Crystal & Space group & System & Method & Remark & Maximum zone-center phonon frequency (no LO-TO splitting) [cm^-1] & experiment \\
\hline
Sn3Pb3S2Se4 & C2 & -1% biaxial strain in the (010) plane & PBEsol & without LO-TO splitting & 211 & - \\
Pb$_{2}$Sn$_{2}$SSe$_{3}$ & No. 25 & uniaxially strained by +1.5% along [010] & PBEsol & without LO-TO splitting & 182 & - \\
Ge3Si & Pmma & -3% biaxial strain in the (010) plane & GFN1-xTB (tight binding) & without LO-TO splitting & 348 & - \\
ZrGeO4 & I41/a & +4.5% biaxial strain in the (001) plane, other dimensions held & r2SCAN & without LO-TO splitting & 699 & unstrained ZrGeO4 (I41/a): highest zone-centre phonon = 802 cm⁻¹ (powder, Raman spectroscopy) \\